Task: estimate the PBE result for a (010) slab of orthorhombic nickel monogermanide (t_film = 3.5 Å).
Answer: work function 4.84 eV

Task: estimate the PBE result for a 2D form of Sn4ZrHf3S8Se8 (remark: doubtful).
Answer: work function 5.98 eV

Task: estimate the WC result for a (0001) film of La (about 9 Å thick, with Y for the outermost La).
Answer: work function 2.41 eV

Task: estimate the PBEsol result for a (100) slab of Nb2CN (space group Imm2) (t_film = 6.0 Å).
Answer: work function 4.05 eV

Task: estimate the PBE result for the (001) surface of ZrSi2 (space group Cmcm) (3.7 Å film).
Answer: work function 4.19 eV
Experiment gives ZrSi2 (Cmcm) a work function of 3.95 eV.

Task: estimate the LDA result for a 2D form of VHfS4 (space group P2/m) (2-layer stack).
Answer: work function 5.98 eV

Task: estimate the LDA result for the (001) surface of orthorhombic TiNiSi (space group Pnma) (10.5 Å film).
Answer: work function 3.80 eV

Task: estimate the LDA result for a (100) slab of LiZrSiAs (space group P4/nmm) (t_film = 3.6 Å).
Answer: work function 4.59 eV

Q: What does PBEsol give for the (001) surface of Au6Ag (space group C2/m) (19.1 Å film)?
A: The work function is 5.09 eV.

Task: estimate the PBEsol result for a sheet of TaWS4.
Answer: work function 5.84 eV

Task: estimate the PBE+D3(BJ) result for a Mg substitutional on Bi in a sheet of BiSbSeTe2 (sublattice concentration 1/4) (remark: doubtful).
Answer: work function 4.45 eV

Q: What does WC give for a (100) slab of NiPtGeSi (space group Pmn2_1) (t_film = 10.7 Å)?
A: The work function is 4.73 eV.

Task: estimate the PBE result for a Mg substitutional on vanadium in a sheet of VCl3 (vanadium trichloride) (25% Mg-doped).
Answer: work function 6.13 eV

Task: estimate the LDA result for a (100) slab of InBi (indium monobismuthide) (space group P4/nmm) (t_film = 14.7 Å).
Answer: work function 4.18 eV

Task: estimate the RPBE result for a (10-10) slab of alpha-zirconium (t_film = 13.8 Å).
Answer: work function 3.68 eV
When Zr (α, P63/mmc) is measured, the work function is 4.05 eV.

Q: What does LDA give for a 2D form of SnVS2Se2 (space group C2/m) (2-layer stack) (remark: doubtful)?
A: The work function is 5.81 eV.

Task: estimate the PBEsol result for a (001) slab of Fe (elemental iron) (space group Fm-3m) (t_film = 10.2 Å).
Answer: work function 4.91 eV
As measured, Fe (Im-3m) has a work function of 4.67 eV ((001) face).

Task: estimate the PW91 result for a (110) slab of NiCo2Ir (space group Pmmm) (t_film = 4.2 Å) (remark: not the ground state).
Answer: work function 4.82 eV

Q: What does r2SCAN give for a (110) slab of AlGaNi2 (space group Fm-3m) (t_film = 8.1 Å)?
A: The work function is 4.82 eV.

Task: estimate the PBEsol result for a slab model of the (001) surface of Ag (metallic silver) (with a thickness of about 8 Å).
Answer: work function 4.36 eV

Task: estimate the LDA result for a (010) slab of Re4KRbAs4 (space group C2/m) (t_film = 4.0 Å).
Answer: work function 4.33 eV

Task: estimate the revPBE result for the (001) surface of RuIr (space group Pmmn) (19.0 Å film).
Answer: work function 4.63 eV

Q: What does vdW-DF-cx give for a (001) slab of Zr2HfN3 (space group Immm) (t_film = 14.4 Å)?
A: The work function is 2.34 eV.

Q: What does PBE give for a (0001) slab of Na3As-type trirubidium arsenide (space group P6_3/mmc) (t_film = 21.8 Å) (remark: doubtful)?
A: The work function is 1.98 eV.